Benchmark for B1 ThSb

### Bulk modulus
| source | value | notes |
|---|---|---|
| measured | 84 GPa | high-pressure X-ray diffraction |
| the RPA on the bulk modulus (on r2SCAN's orbitals) | 93 GPa | calculated |
| r2SCAN+rVV10 | 86.9 GPa | calculated |

### Lattice constant a
| source | value | notes |
|---|---|---|
| measured | 6.32 Å | rock-salt |
| measured | 6.318 Å | NaCl type (B1), X-ray diffraction |
| measured | 6.305 Å | B1 |
| r2SCAN | 6.375 Å | calculated |

### Volume
| source | value | notes |
|---|---|---|
| measured | 31.52 Å³/atom | diffraction |
| PBE | 32.31 Å³/atom | calculated |
| MACE-MPA-0 (machine-learned potential) | 32.37 Å³/atom | calculated |
| r2SCAN+rVV10 | 32.01 Å³/atom | calculated |
| r2SCAN | 32.39 Å³/atom | calculated |
| PBEsol | 31.17 Å³/atom | calculated |